First-principles data

Calculations on ReSr2LiO6 (I4/m) with PBE yield a computed band-gap energy of 2.04 eV.
Calculations on Cs2CoAuF6 (I4/mmm) with r2SCAN+U yield a computed band-gap energy of 1.18 eV.
With HSEsol, we obtain for NbS4 (C2/m) (nonmagnetic calculation) a computed band-gap energy of 1.46 eV.
Calculations on anti-La2O3-type magnesium nitride with r2SCANh yield a computed band-gap energy of 3.01 eV. Measurements on Mg3N2 (Ia-3) find a band gap of 2.8 eV.
Calculations on FeNiN (P4/mmm) with PBE yield a computed band-gap energy of 0.00 eV.
With r2SCAN, we obtain for BaAu3Ge (P4/nmm) a computed band-gap energy of 0.00 eV.
With r2SCAN, we obtain for Pd5BaGe3 (Cmcm) a computed band-gap energy of 0.00 eV.
Calculations on HgXe (Pm-3m) with DD-RSH-CAM with spin-orbit coupling yield a computed band-gap energy of 4.71 eV.
Calculations on Al4Ga2O9 (P-3c1) with r2SCAN yield a computed band-gap energy of 5.44 eV.
Calculations on RbNbF6 (rubidium hexafluoroniobate) (P4_2/mmc) with PBE yield a computed band-gap energy of 5.45 eV.
With HSE06, we obtain for Pt3Rb2O4 (R-3m) a computed band-gap energy of 2.79 eV.
Calculations on VThLaN4 (P2_1) with HSE06 yield a computed band-gap energy of 2.58 eV.